{"compound": "MgHfNbC", "space_group": "P2/m", "method": "r2SCAN+SOC", "volume [Å³ per atom]": 16.9}
{"compound": "FeZn2Al3Ga3", "space_group": "P-62m", "method": "DFT (PBEsol)", "volume [Å³ per atom]": 15.1}
{"compound": "AuAgCo6In4", "space_group": "P3m1", "method": "DFT (r2SCAN)", "volume [Å³ per atom]": 15.5}
{"compound": "InGa2BSb4", "space_group": "R3m", "method": "r2SCAN+SOC", "volume [Å³ per atom]": 27.6}
{"compound": "BaPt3Cu2", "space_group": "P6/mmm", "system": "[0001] axis strained uniaxially by -2.4%", "method": "PET-OMAD-S (machine-learned potential)", "volume [Å³ per atom]": 17.5}
{"compound": "TiRuAl", "space_group": "Amm2", "system": "[001] axis strained uniaxially by +3%", "method": "DFT (r2SCAN)", "volume [Å³ per atom]": 15.5}
{"compound": "Pt2Te", "space_group": "P63/mmc", "method": "DFT (r2SCAN)", "volume [Å³ per atom]": 19.6}
{"compound": "IrGe2", "space_group": "Fm-3m", "method": "BLYP", "volume [Å³ per atom]": 19.0}
{"compound": "Sr2Cd3GaSn4", "space_group": "P-4m2", "method": "DFT (PBEsol)", "volume [Å³ per atom]": 27.3}
{"compound": "RbCuMnTe2", "space_group": "I-4m2", "system": "[001] axis strained uniaxially by -1.2%", "method": "DFT (r2SCAN)", "volume [Å³ per atom]": 29.1}
{"compound": "Er3Gd2Sn2P", "space_group": "Amm2", "method": "PBE+U", "volume [Å³ per atom]": 26.6}
{"compound": "UNi6Ge6", "space_group": "P6/mmm", "method": "rVV10", "volume [Å³ per atom]": 14.6}
{"compound": "Cs2TlScCl6", "space_group": "P4/mmm", "method": "PET-OMAD-S (machine-learned potential)", "volume [Å³ per atom]": 32.2}
{"compound": "C2H12Ga2N2", "space_group": "P21/c", "method": "rVV10", "volume [Å³ per atom]": 9.5}
{"compound": "Ru6In5Sn", "space_group": "Cmmm", "system": "biaxially strained by +2% in the (001) plane", "method": "DFT (PBEsol)", "volume [Å³ per atom]": 16.5}
{"compound": "V2MoNi", "space_group": "P4/mmm", "system": "at 1.5 GPa", "method": "DFT (r2SCAN)", "volume [Å³ per atom]": 13.0}
{"compound": "Li4ZrS4", "space_group": "I-42m", "method": "SevenNet-0 (machine-learned potential)", "volume [Å³ per atom]": 22.5}
{"compound": "Pt2PdNi4", "space_group": "R3m", "system": "spins ferromagnetic", "method": "DFT (PBEsol)", "volume [Å³ per atom]": 12.6}
{"compound": "CH7N7O4", "space_group": "Pc", "system": "biaxially strained by -1% in the (001) plane", "expt.": "unstrained CH7N7O4 (Pc): volume 9.59 Å³/atom (293 K, diffraction)", "method": "PET-OMAD-S+D3(BJ) (machine-learned potential)", "volume [Å³ per atom]": 8.8}
{"compound": "Y6Si2PTe3", "space_group": "C2/m", "system": "biaxially strained by +3% in the (001) plane", "method": "DFT (r2SCAN)", "volume [Å³ per atom]": 28.0}
{"compound": "Ti6ZnSn", "space_group": "P4/mmm", "system": "[001] axis strained uniaxially by -2%", "method": "DFT (r2SCAN)", "volume [Å³ per atom]": 16.9}
{"compound": "ZrNbPd2Si4", "space_group": "Pm", "method": "DFT (r2SCAN)", "volume [Å³ per atom]": 16.0}
{"compound": "MnFe6", "space_group": "C2/m", "system": "+3% uniaxial strain along [010]", "method": "MACE-MPA-0 (machine-learned potential)", "remark": "not the ground state", "volume [Å³ per atom]": 11.0}
{"compound": "Cu2SiSe4", "space_group": "I-42m", "system": "+1.6% biaxial strain in the (110) plane", "method": "SevenNet-0 (machine-learned potential)", "volume [Å³ per atom]": 23.2}